First-principles data

We ran PBE+D3(BJ) on monoclinic ordered Sb2Se1.5S1.5 (#12) and found that its formation enthalpy is -0.30 eV/atom.

When rhombohedral TiNbC2 (#166) is calculated with r²SCAN+rVV10, the density of states within about 0.4 eV of the Fermi energy is 0.301 states/eV per atom.

We ran revTPSS on Pt4Se5Te3 (P3m1) and found that its density of states within about 0.4 eV of the Fermi energy is 0.325 states/eV per atom.

When C at the N position (site 1 of 6) in monoclinic InAl5N6 (#8) (1 in 18) is calculated with DFT (r2SCAN), the total spin magnetic moment of the cell is 0.999 μ_B and the highest spin moment of any atom is 0.324 μ_B.

We ran MACE-MPA-0 (machine-learned potential) on Ge3Sn (P21/m) and found that its volume is 26.4 Å³/atom.

We ran DFT-PBEsol on the (001) surface of PbSn (Pmma) (13.4 Å film) and found that its mean NN distance is 2.891 angstrom, its slab thickness between the outermost nuclei is 11.72 angstrom and its minimum nearest-neighbour distance is 2.855 angstrom.

When a neutral Cl monovacancy in rhombohedral AlCl3 (#167) (32-atom cell, Cl-rich) is calculated with DFT-PBE, the E_form is 3.46 eV.

We ran DFT-PBE on rhombohedral Cu3AgSO (#160) and found that its formation enthalpy is -0.24 eV/atom.

When rutile HfO2(001) (4.9 Å film) is calculated with HSE06@PBE, the theoretical Eg^dir is 4.125 eV. In the lab, bulk HfO2 (monoclinic, P21/c) shows a smallest direct gap of 5.61 eV (powder, 300 K, diffuse reflectance).

We ran rev-vdW-DF2 on an atomically thin sheet of ordered Sn0.75Si0.25S2 and found that its ionization energy is 6.96 eV.

We ran optB88-vdW on monoclinic Sc2InGaAl2N6 (#5) (remark: doubtful: it includes the strain energy of another functional's geometry) and found that its ΔE_mix vs. Imm2 ScInAlN3 and Imm2 ScGaAlN3 is 8.409 meV per atom.

We ran DFT (r2SCAN) on monoclinic ordered Sn0.5Ge0.5(010) (#11) (6.6 Å film, hydrogen-capped) and found that its theoretical Eg^dir is 1.259 eV.